Crystal & Space group & System & experimental value & Theory & Remark & Result \\
\hline
tetragonal HfTeF₂ & P4/mmm, tetragonal & (001) plane strained biaxially by -2% & - & DFT (PBEsol) & - & lattice constant a 4.022 Å; lattice constant c 5.485 Å; density 6.439 g/cm³; mean distance to the nearest neighbour 2.194 Å; shortest distance from Hf to its first shell of neighbours 2.011 Å; longest distance from Hf to its first shell of neighbours 2.011 Å \\
orthorhombic Sn₂WHfO₈ & Pmmm, orthorhombic & - & - & MACE-MPA-0 (machine-learned potential) & - & bulk modulus 186 GPa \\
orthorhombic Nb₂Ti₂CN₃ & Pmmm, orthorhombic & - & - & PET-OMAD-S (machine-learned potential) & - & volume 10.1 Å³/atom \\
WSeS & - & sheet, +2.25% uniaxial strain along a shortest lattice vector, other dimensions held & - & LAK & doubtful & electron affinity 3.74 eV \\
MgScSe2I & I-4m2 & - & - & WC & - & computed smallest direct gap 1.788 eV \\
tetragonal HgMg₂Te₃ & I4̄m2, tetragonal & - & - & PET-OMat-S (machine-learned potential) & - & elastic constant C44 16.11 GPa; Poisson's ratio (Hill average) 0.347; longitudinal speed of sound in a polycrystal 3.162 km/s; transverse speed of sound in a polycrystal 1.530 km/s; elastic Debye temperature 156.1 K \\
trigonal AlBN₂ & P3m1, trigonal & (0001) plane strained biaxially by -3.6% & - & DFT (PBE) & without LO-TO splitting & top optical phonon 1014 cm-1 \\
trigonal NiAl₂ & P3̄m1, trigonal & - & - & DFT (PBE) & - & density of states within about 0.2 eV of the Fermi level 0.420 states/eV per atom \\
monoclinic MoSnTe₄ & P2/m, monoclinic & - & - & DFT-LDA & doubtful: it includes the strain energy of another functional's geometry & energy of formation -0.06 eV/atom \\
α-Bi & - & - & - & WC & - & density of states within about 0.4 eV of the Fermi level 0.210 states/eV per atom \\
hexagonal MgSiN₂ & P6̄m2, hexagonal & - & - & DFT-LDA & - & density of states at the Fermi level 0.599 states/eV per atom; mean Fermi velocity 1.835 10⁵ m/s \\
cubic AgPtW₆ & Pm3̄, cubic & - & - & DFT (PBEsol) & - & energy of formation 0.25 eV/atom \\
orthorhombic ordered Si₀.₅Ge₀.₅ & Pmma, orthorhombic & - & - & rSCAN & doubtful: it includes the strain energy of another functional's geometry & energy of formation 0.02 eV/atom \\
tetragonal ordered Ba₀.₅Sr₀.₅ZrO₃ & P4/mmm, tetragonal & (001) plane strained biaxially by +1.5% & - & rigid-ion Morse (force field) & - & energy relative to the unstrained cell 8.288 meV/atom; mean in-plane stress, positive in tension 5.856 GPa \\
SnGe & F-43m & at 6 GPa & - & DFT (PBE) & - & volume 27.0 Å³/atom \\
WTi & P21/m & - & - & DFT (PBE) & - & computed band gap 0.00 eV \\
LuInTe2 & I4/mcm & - & - & SevenNet-0 (machine-learned potential) & - & energy of formation -0.75 eV/atom \\
NaAgLu2O4 & I-4m2 & - & - & AM05 & - & mean electron mass 0.30 m_e \\
trigonal Al₃Ru₂Ni & P3̄m1, trigonal & - & - & DFT (PBEsol) & doubtful: it includes the strain energy of another functional's geometry & energy of formation -0.69 eV/atom \\
Nb & Im-3m & +2% biaxial strain in the (001) plane & unstrained Nb (Im-3m): volume = 17.98 Å³/atom (diffraction) & GFN1-xTB (tight binding) & - & volume 19.4 Å³/atom \\
hexagonal FeTa₃S₆ & P6₃22, hexagonal & ferromagnetic & - & PW91 & doubtful: it includes the strain energy of another functional's geometry & energy of formation -1.03 eV/atom \\
Mn₂AsPS₆ & - & freestanding sheet, biaxial in-plane strain ε = +1.5% & - & r2SCAN meta-GGA & - & mean distance to the nearest neighbour 2.257 Å; height between the outermost atoms 3.033 Å; shortest distance from Mn to its first shell of neighbours 2.419 Å; longest distance from Mn to its first shell of neighbours 2.626 Å \\
cubic AlFe₂W & Fm3̄m, cubic & - & - & AM05 & not the ground state & net moment 0.22 μB/atom \\
rhombohedral Be₂KBO₃F₂ & R32, rhombohedral & initial space group R32 & - & DFT (PBEsol) & - & energy relative to the R-3c structure 0.00 meV/atom \\